Calculated properties

Task: estimate the DFT (LDA) result for tetragonal YInF6 [P4/mmm, No. 123] (remark: doubtful).
Answer: hole mass (harmonic mean over directions) 3.280 m_e

Task: estimate the DFT (LDA) result for hexagonal HfCoGa [P-62m, No. 189] (-1.5% (10-10) biaxial strain).
Answer: density of states within about 0.2 eV of the Fermi level 0.680 states/eV per atom

Task: estimate the DFT (LDA) result for monoclinic ZnSiN2 [P2_1/c, No. 14] (-0.5% (001) biaxial strain).
Answer: electron effective mass 0.39 electron masses

Q: What does DFT-PBEsol give for orthorhombic Ca2Cu [Pnma, No. 62] (+3.6% [100] uniaxial strain)?
A: The lattice constant a is 6.160 Å, the lattice constant b is 4.065 Å, the lattice constant c is 14.10 Å, the density is 2.703 g/cm³, the mean distance to the nearest neighbour is 2.786 Å and the shortest distance from Ca to its first shell of neighbours is 2.935 Å.

Q: What does GLLB-SC give for orthorhombic Pb2SnS4 [Ama2, No. 40] (remark: doubtful)?
A: The hole mass (harmonic mean over directions) is 0.785 m_e.

Q: What does PET-OMat-S (machine-learned potential) give for orthorhombic Th3In5 [Cmcm, No. 63]?
A: The volume is 28.1 Å³ per atom.

Q: What does DFT-PBE give for HfTa2C2Si [P3m1]?
A: The lattice constant a is 3.234 Å, the lattice constant c is 9.060 Å, the density is 11.99 g/cm³ and the mean distance to the nearest neighbour is 2.299 Å.

Task: estimate the DFT-PBEsol result for orthorhombic TiTaNb2Ru4 [Amm2, No. 38] (under 4 GPa pressure).
Answer: volume 14.9 Å³ per atom

Task: estimate the DFT-r2SCAN result for HfSnSi2O8 [P2] (remark: doubtful).
Answer: hole mass (harmonic mean over directions) 2.482 m_e

Q: What does GW (G₀W₀@PBE) give for zinc-blende CuCl [F-43m] (+2% uniaxial strain along [001])?
A: The computed band gap is 1.67 eV.
Experimentally, unstrained CuCl (F-43m) has a band gap of 3.4 eV (4 K).

Q: What does DFT-PBE give for orthorhombic TaV2NbSi4 [Pmmm, No. 47]?
A: The density of states within about 0.2 eV of the Fermi level is 0.633 states/eV per atom.

Q: What does DFT-PBEsol give for orthorhombic MnAlF5 [Immm, No. 71]?
A: The largest spin moment on one atom is 4.062 μB.
When MnAlF5 (phase not stated) is measured, the ordered moment is 4.05 μB (for Mn, 1.2 K).